DFT results

| crystal | space group | case | functional | remark | result | experiment |
|---|---|---|---|---|---|---|
| BaSrLa2Zn4Si4 | C2/m, monoclinic | - | SOGGA | - | average volume per atom 22.9 A^3/atom | - |
| BeMn2O3 | Imm2 | on the lattice of BeZn2O3 | HSE | - | total magnetic moment per atom 1.67 μB/atom | - |
| Rh2Cu3 | R-3m, rhombohedral | - | PET-MAD-S 1.6 (machine-learned potential) | - | elastic stiffness constant C44 69.84 GPa; polycrystalline Poisson's ratio ν (Hill average) 0.292; isotropic aggregate VP 5.106 km s⁻¹; polycrystalline shear wave velocity 2.769 km s⁻¹; Debye temperature from elastic wave velocities 394.8 K | - |
| CsMg4PAs2 | P4/mmm | at 3 GPa | vdW-DF-cx | without LO-TO splitting | highest optical phonon frequency at Γ 338 cm⁻¹ | - |
| 3R-GaSe | - | - | SCAN+rVV10 | - | relative energy vs. the P63/mmc polymorph -1.01 meV atom⁻¹ | - |
| BaAg2 | P6/mmm, hexagonal | - | HSE | - | ΔEf -0.28 eV per atom | - |
| MoAl2 | Cmmm, orthorhombic | - | GGA-PBEsol | - | Debye temperature from elastic wave velocities 510.1 K | - |
| AuCuAl2Te4 | I-42m | - | HSE | - | electron band mass 0.13 m0 | - |
| ScRhAgAu | Pmmm, orthorhombic | - | rev-vdW-DF2 | - | D(E) averaged from about 0.2 eV below to about 0.2 eV above EF 0.134 states/eV per atom | - |
| NbPd | P4/nmm, tetragonal | - | r2SCAN+SOC | - | D(E) averaged from about 0.2 eV below to about 0.2 eV above EF 0.745 states/eV per atom; average vF 3.774 10⁵ m/s | - |
| VMnIn2 | F-43m, cubic | - | GGA-PBEsol | doubtful | ΔEf 0.35 eV per atom | - |
| Y2CrN | R-3m | +3% biaxial strain in the (0001) plane | rSCAN | - | total magnetic moment per atom 0.78 μB/atom | - |
| Mo2Ru2CoIrSi6 | Fmm2, orthorhombic | +2.4% shear strain between [010] and [001] | GGA-PBEsol | - | softest optical mode frequency at q = 0 (negative if unstable) 118.0 cm⁻¹ | - |
| β-ZnMoO4 | - | -1.5% uniaxial strain along [001] | MACE-MPA-0 (machine-learned potential) | without LO-TO splitting | highest optical phonon frequency at Γ 818 cm⁻¹ | unstrained ZnMoO4 (P2/c): highest zone-centre phonon = 878 cm⁻¹ (powder, FT-Raman) |
| cubic perovskite BaSiO3 | - | - | MACE-MPA-0 (machine-learned potential) | - | ΔEf -2.58 eV per atom | BaSiO3 (P212121): formation enthalpy = -1628 kJ/mol (298 K, calorimetry) |
| Ti3Pt | Pm-3n, cubic | at 3 GPa | GGA-PBEsol | - | D(E) averaged from about 0.2 eV below to about 0.2 eV above EF 1.193 states/eV per atom | - |